Simulation summary

compound & symmetry & system & method & remark & result & observed \\
\hline
HfSiC2 & R3m & - & rSCAN & - & formation energy -0.16 eV/atom & - \\
orthorhombic tridymite (SiO2) & C2221 & - & MACE-MPA-0 (machine-learned potential) & - & volume 15.8 Å³/atom & volume 15.08 Å³/atom (diffraction) \\
monoclinic CsReN₂F₂ & C2/c, #15 & - & DFT (PBEsol) & - & lattice constant a 9.232 Å; lattice constant b 7.979 Å; lattice constant c 6.511 Å; density 5.687 g/cm³; mean distance to the nearest neighbour 2.013 Å; β of the conventional cell 110.3 ° & - \\
monoclinic Nb₃Cr₂N₅ & C2/m, #12 & - & HSE06 hybrid DFT & - & largest spin moment on one atom 2.442 μB & - \\
defect chalcopyrite zinc indium selenide & - & (001) biaxial strain, ε = +1.5% & PET-OMAD-S (machine-learned potential) & - & volume 26.8 Å³/atom & unstrained ZnIn2Se4 (I-4): volume 26.60 Å³/atom (diffraction) \\
monoclinic IrCo₂Pt & C2/m, #12 & - & PET-OMat-S (machine-learned potential) & - & lowest optical phonon at the zone centre (negative if imaginary) 110.9 cm⁻¹ & - \\
platinum(II) sulfide & - & 2D slab & DFT (PBEsol) & without LO-TO splitting & highest zone-center phonon frequency 329 cm-1 & - \\
tetragonal ordered Zr₀.₄Ti₀.₆N & I4/mmm, #139 & (001) biaxial strain, ε = -1.5% & DFT (PBEsol) & - & density of states within about 0.2 eV of the Fermi level 0.389 states/eV per atom; energy relative to the unstrained cell 10.29 meV/atom; mean in-plane stress, positive in tension -11.06 GPa & - \\